{"compound": "ZrSi2", "space_group": "Cmcm", "system": "at 20 GPa", "method": "r2SCAN", "volume [Å³/atom]": 15, "observed": "ZrSi2 (Cmcm) at ambient pressure: volume = 16.79 Å³/atom (diffraction)"}
{"compound": "BiMg2PO6", "space_group": "Cmcm, orthorhombic", "method": "MACE-MPA-0 (machine-learned potential)", "volume [Å³/atom]": 13, "observed": "BiMg2PO6 (Pnma): volume = 12.25 Å³/atom (diffraction)"}
{"compound": "InTlP2S6", "space_group": "P21, monoclinic", "method": "PET-MAD-S 1.6 (machine-learned potential)", "volume [Å³/atom]": 26}
{"compound": "C14H14N4O6", "space_group": "P-1, triclinic", "system": "at a pressure of 3 GPa", "method": "r2SCAN+D3(BJ)", "volume [Å³/atom]": 8, "observed": "C14H14N4O6 (P-1) at ambient pressure: volume = 9.08 Å³/atom (100 K, diffraction)"}
{"compound": "W4Ru2CoCu", "space_group": "Amm2", "method": "r2SCAN", "volume [Å³/atom]": 14}
{"compound": "GaAlIn2Se6", "space_group": "R3m, rhombohedral", "system": "under uniaxial strain of -1.5% in the [11-20] direction", "method": "rev-vdW-DF2", "volume [Å³/atom]": 26}
{"compound": "V3Ca4O10", "space_group": "I4/mmm, tetragonal", "method": "SevenNet-0 (machine-learned potential)", "volume [Å³/atom]": 12}
{"compound": "Ti6AlSn", "space_group": "Pmm2", "method": "PBEsol", "volume [Å³/atom]": 17}